In2AlGaN4 [P2221], periodic 2/2 multilayer by GGA-PBE → calculated energy band gap 0.82 eV
PtS2, sheet, two layers, turned 180°, S over a deeper S by HSE → calculated energy band gap 1.81 eV
HgZnSeS [R3m], 2 + 2 superlattice by PBEsol+D3 → calculated energy band gap 0.00 eV
Lu2Au2SnGe [P3m1], periodic 1/1 multilayer by GGA-PBEsol → calculated energy band gap 0.00 eV
Al2SbAs [P-4m2], 1 + 1 superlattice by GW (G0W0@PBE) → calculated energy band gap 1.14 eV
Na2Bi2S3Te [Cm] by BLYP → calculated energy band gap 1.17 eV
NbWS2Te2 [R3m], periodic 2/2 multilayer by PBE+D3(BJ) → calculated energy band gap 0.00 eV
2H-CuScO2 [P63/mmc] by PW91 → calculated energy band gap 2.38 eV [experimental value: CuScO2 (3-layer polytype, R-3m): optical gap = 3.88 eV (powder, UV-vis absorption spectra)]
SiGeO4 [P-421m], periodic 2/2 multilayer by HSE06@PBE → calculated energy band gap 4.55 eV
GeSSe, isolated sheet, two monolayers stacked with a 180° twist, sulfur above germanium by PBE+D3(BJ) → calculated energy band gap 0.00 eV
HfTiSi2O8 [Cmmm], periodic 2/2 multilayer by HSE03 → calculated energy band gap 2.60 eV
In2AlGaO6 [R3], 1 + 1 superlattice by HSE06@PBE → calculated energy band gap 3.48 eV
SnS2, isolated sheet, bilayer, parallel stacking, S over S by r²SCAN → calculated energy band gap 1.80 eV
TaNbN2 [P-6m2] by MS2 → calculated energy band gap 0.00 eV
YInN2 [R-3m] by r²SCAN+rVV10 → calculated energy band gap 2.42 eV
TiSnSe4 [I-4], 1 + 1 superlattice by PBE0 → calculated energy band gap 2.00 eV
MgCdZn2O4 [P4/mmm], periodic 1/1 multilayer by r²SCAN → calculated energy band gap 0.76 eV
InSbTe3, isolated sheet, two monolayers stacked with a 180° twist, tellurium above antimony by PBE+D3 (remark: doubtful: the gap is so narrow that the bands may be crossed or inverted) → calculated energy band gap 0.05 eV
WS2, isolated sheet, two monolayers stacked with a 180° twist, sulfur above sulfur by PBE+D3(BJ) → calculated energy band gap 1.65 eV
HfSiO4 [I41md] by HSE06@PBE → calculated energy band gap 5.27 eV [experimental value: HfSiO4 (amorphous): band gap = 6.0 eV]
wurtzite GaN [P63mc] by GGA-PBEsol → calculated energy band gap 1.90 eV [experimental value: band gap = 3.5 eV (wurtzite)]
LiBiO3 [R-3c] by HSE06@PBE → calculated energy band gap 1.51 eV [experimental value: LiBiO3 (Pccn): optical gap = 1.7 eV (diffuse reflectance)]
ZrWSn2Se4S4 [C2/m], 1 + 1 superlattice by HSE03 → calculated energy band gap 0.00 eV
TiSiN2O [Cc] by GW (G0W0@PBE) → calculated energy band gap 4.23 eV
NaLiZn3Te4 [F-43m], periodic 2/2 multilayer by HSE06@PBE → calculated energy band gap 2.15 eV
NiV2 [Fm-3m] by GGA-PBE → calculated energy band gap 0.00 eV
Ge2SbScSe5, sheet, two layers, parallel, Se over a deeper Se by HSE03 (remark: doubtful: the step to a band edge, which was taken from another method's bands, may not hold here) → calculated energy band gap 0.00 eV
CaCl2, isolated sheet, bilayer, 0° twist, Cl over deeper-lying Cl by optB88-vdW → calculated energy band gap 5.46 eV
InGaSe2, sheet, two layers, turned 180°, Se over Se by HSEsol → calculated energy band gap 1.97 eV
Ti2MoWCN [Pmm2], periodic 2/2 multilayer by r²SCAN → calculated energy band gap 0.00 eV
NbCr2RuN2 [P4mm] by r²SCAN (remark: doubtful) → calculated energy band gap 0.00 eV
Y2Te2Se, isolated sheet, bilayer, parallel stacking, Te over Te by revPBE+D3(BJ)-ATM → calculated energy band gap 0.66 eV